First-principles data

- SrMgO2 in I4_1/amd, #141: r2SCAN volume 13.6 Å3/atom
- Sr2GeO4 in P2_1/m, #11: PBEsol volume 15.5 Å3/atom
- hexagonal ZrO in P-62m, #189, +1.6% uniaxial strain parallel to [1-100]: PET-MAD-S 1.6 (machine-learned potential) volume 13.1 Å3/atom [experimental value: unstrained ZrO (Fm-3m): volume 12.33 Å³/atom (diffraction)]
- Sr3Ca3Ga4As8 in C2: PET-MAD-S 1.6 (machine-learned potential) volume 25.7 Å3/atom
- Ga5AlN2P4 in P3m1, +1.6% biaxial strain in the (11-20) plane: PET-OMat-S+D3(BJ) (machine-learned potential) volume 17.6 Å3/atom
- ScNi in R-3m: PET-OMAD-S (machine-learned potential) volume 15.2 Å3/atom [experimental value: ScNi (Pm-3m): volume 15.94 Å³/atom (diffraction)]
- Ta2Nb2NiPd in P4mm, #99: LDA volume 15.5 Å3/atom
- BAl2InN3P in Amm2, #38: AM05 volume 12.4 Å3/atom